Calculated properties

Q: What does HSE give for tetragonal MgAlGaSnAs4 in I-4 (2 GPa)?
A: The unit-cell edge length a is 5.796 Å, the cell parameter along the c axis is 11.64 Å, the density ρ is 4.583 g/cm^3, the mean nearest-neighbor separation is 2.485 Å, the shortest Sn nearest-neighbour distance is 2.585 Å and the longest Sn bond length in the first coordination shell is 2.585 Å.

Task: estimate the HSE result for hexagonal Sr2Ag2PAs in P-6m2.
Answer: unit-cell edge length a 4.485 Å, cell parameter along the c axis 8.354 Å, density ρ 5.671 g/cm^3, mean nearest-neighbor separation 2.829 Å, shortest Sr nearest-neighbour distance 3.308 Å and longest Sr bond length in the first coordination shell 3.345 Å

Task: estimate the r²SCAN result for hexagonal diamond Si (under uniaxial strain of +1% in the [0001] direction).
Answer: unit-cell edge length a 3.824 Å, cell parameter along the c axis 6.399 Å, density ρ 2.301 g/cm^3, mean nearest-neighbor separation 2.354 Å, shortest Si nearest-neighbour distance 2.354 Å and longest Si bond length in the first coordination shell 2.385 Å
Experiment gives unstrained Si (α) a density of 2.33 g/cm³ (298 K). Experiment gives unstrained Si (δ, hP4, P63/mmc) a = 3.8, c = 6.28 Å (metastable, decompressed from β-Si).

Q: What does HSE give for rhombohedral Cs3TlF4 in R3m ((0001)-plane biaxial strain: -1%)?
A: The unit-cell edge length a is 8.459 Å, the cell parameter along the c axis is 10.51 Å, the density ρ is 5.195 g/cm^3, the mean nearest-neighbor separation is 2.713 Å, the shortest Tl nearest-neighbour distance is 2.429 Å and the longest Tl bond length in the first coordination shell is 2.429 Å.

Task: estimate the HSE result for In3GaAlN5 in Cm (at 4 GPa).
Answer: unit-cell edge length a 11.13 Å, lattice parameter b 3.325 Å, cell parameter along the c axis 8.188 Å, density ρ 6.458 g/cm^3, mean nearest-neighbor separation 1.972 Å and mean distance d_avg of the 4 nearest atoms from the N site 2.049 Å

Task: estimate the r²SCAN result for hafnon (HfSiO4) ((001)-plane biaxial strain: -1.5%).
Answer: unit-cell edge length a 6.483 Å, cell parameter along the c axis 6.031 Å, density ρ 7.089 g/cm^3, mean nearest-neighbor separation 1.695 Å, shortest Hf nearest-neighbour distance 2.082 Å and longest Hf bond length in the first coordination shell 2.279 Å
Experiment gives unstrained HfSiO4 (tetragonal, I41/amd) a density of 7 g/cm³ (298 K). Experiment gives unstrained HfSiO4 (zircon type (hafnon), I41/amd) a = 6.573 Å (synthetic).

Task: estimate the r²SCAN result for cubic InB3N4 in P-43m.
Answer: unit-cell edge length a 4.012 Å, density ρ 5.228 g/cm^3, mean nearest-neighbor separation 1.711 Å, shortest N nearest-neighbour distance 1.674 Å and longest N bond length in the first coordination shell 1.674 Å

Q: What does r²SCAN give for tetragonal NaAg2Cl3 in I4/mmm?
A: The unit-cell edge length a is 3.933 Å, the cell parameter along the c axis is 16.69 Å, the density ρ is 4.439 g/cm^3 and the mean nearest-neighbor separation is 2.772 Å.

Task: estimate the r²SCAN result for tetragonal Ta3Cu2 in I4/mmm.
Answer: unit-cell edge length a 3.259 Å, cell parameter along the c axis 14.65 Å, density ρ 14.29 g/cm^3 and mean nearest-neighbor separation 2.677 Å

Task: estimate the r²SCAN result for cubic InNiSb in F-43m.
Answer: unit-cell edge length a 6.223 Å, density ρ 8.139 g/cm^3 and mean nearest-neighbor separation 2.695 Å

Task: estimate the r²SCAN result for LiGaSe2 in I-42d.
Answer: unit-cell edge length a 5.872 Å, cell parameter along the c axis 10.83 Å, density ρ 4.173 g/cm^3 and mean nearest-neighbor separation 2.447 Å
As measured, LiGaSe2 (I-42d) has a = 5.863, c = 10.732 Å (single crystal, 296 K, single-crystal X-ray diffraction). As measured, LiGaSe2 (Pna21) has a density of 4.24 g/cm³ (single crystal, calculated from X-ray cell).

Q: What does r²SCAN give for tetragonal Cs2CaCl4 in I4/mmm?
A: The unit-cell edge length a is 5.379 Å, the cell parameter along the c axis is 17.32 Å, the density ρ is 2.966 g/cm^3 and the mean nearest-neighbor separation is 2.918 Å.